tetragonal ZrNbO4 (space group P-4m2), -2.4% biaxial strain in the (001) plane by PBEsol => volume 10.3 Å³ per atom
rhombohedral PbFe4Si3 (space group R3) by revTPSS => magnetization M 0.52 μ_B/atom
hexagonal VMoSe4 (space group P-6m2), on the lattice of MoVS4 by r²SCAN+rVV10 => computed electronic band gap 0.00 eV
tetragonal V2O5 (space group I4/mmm) by PBEsol => volume 15.2 Å³ per atom [experiment: V2O5 (Pmmn): volume = 12.65 Å³/atom (diffraction)]
orthorhombic CoTaSi2 (space group Pmmm) by PBEsol => near-Fermi-level density of states (DOS, window half-width ≈ 0.2 eV) 0.660 states/eV per atom, mean Fermi speed 3.017 10⁵ m/s
V4ZrN5 (space group R-3m) by PET-OMat-S (machine-learned potential) => elastic tensor component C44 168.3 GPa, Poisson's ratio from the Hill-averaged bulk and shear moduli 0.311, longitudinal acoustic velocity (polycrystalline average) 8.085 km/s, polycrystalline transverse sound velocity 4.236 km/s, θD from elastic constants 667.7 K
hexagonal BN (space group P-6m2) by GLLB-SC (remark: doubtful) => hole eff. mass (directional harmonic avg.) 1.662 m_e
tetragonal Sn2BiNaO6 (space group P4mm), at 4.5 GPa by GLLB-SC => average electron effective mass 0.35 m_e
trigonal AlGaInAs3 (space group P3m1) by PBE => elastic tensor component C44 29.83 GPa
monoclinic ordered Ge0.25Si0.75 (space group Cm) by HSE06@PBE => computed electronic band gap 1.12 eV
tetragonal Al4CuMn (space group I422) by SCAN => near-Fermi-level density of states (DOS, window half-width ≈ 0.2 eV) 0.283 states/eV per atom, spin polarisation near the Fermi level 45.51 %, maximum local spin moment 1.828 Bohr magnetons
Ba2CaTeO6 (space group Fm-3m), at 3 GPa by PBE0@PBE => computed minimum vertical band gap 6.157 eV
rhombohedral CdSiO3 (space group R-3c), on the lattice of MgSiO3 by PBEsol => computed electronic band gap 2.99 eV [experiment: unstrained CdSiO3 (P21/c): band gap = 5.1 eV (powder, 10 K, synchrotron UV-VUV luminescence excitation edge)]
fcc Ca (space group Fm-3m) by PBE => volume 42.2 Å³ per atom [experiment: volume = 43.93 Å³/atom (298 K, diffraction)]
MgZnO2 (space group Cm), Cm order with 44% unlike pairs by PBE+D3(BJ) (remark: doubtful: it includes the strain energy of another functional's geometry) => ΔE relative to the Cm ordered structure (56% unlike pairs) 1.168 meV atom⁻¹
tetragonal Pd6FeMn (space group P4/mmm), on the lattice of MnFeNi6 by PBE => average nearest-neighbor distance 2.510 Å, mean bond length between the Pd site and its 12 nearest neighbours 2.516 Å
trigonal AlGaInP3 (space group P3m1), started as P3m1 (form 2) by PBE => volume 22.6 Å³ per atom
InS (space group Pnma) by SCAN (remark: doubtful: it includes the strain energy of another functional's geometry) => E − E(Pnnm) 118.4 meV atom⁻¹
tetragonal La2O2Te (space group I4/mmm), +2% biaxial strain in the (001) plane by PBE => volume 23.1 Å³ per atom [experiment: unstrained La2O2Te (I4/mmm): volume = 22.26 Å³/atom (diffraction)]
trigonal WSeTe (space group P-3m1), P-3m1 order with 0% unlike pairs by rev-vdW-DF2 => mass per unit volume 9.426 g/cm3, average nearest-neighbor distance 2.644 Å, cell parameter a 3.414 Å, length of lattice vector c 27.25 Å
rhombohedral ordered Ga0.8Al0.2P (space group R3m), -0.75% biaxial strain in the (0001) plane by PET-OMat-S (machine-learned potential) => ΔE vs. the undeformed cell 1.308 meV atom⁻¹, ⟨σ∥⟩ (tension positive) -1.367 GPa
cubic MnNiLa2S6 (space group Fm-3m), at 2.5 GPa by PBE => near-Fermi-level density of states (DOS, window half-width ≈ 0.2 eV) 0.327 states/eV per atom, spin polarisation near the Fermi level -14.48 %, maximum local spin moment 3.143 Bohr magnetons
trigonal ZnAu2SiH8 (space group P3m1) by r²SCAN+D3(BJ) => formation energy 0.44 eV/atom
rhombohedral GaBP2 (space group R3m), -1.6% biaxial strain in the (0001) plane by HSE06@PBE => computed electronic band gap 0.95 eV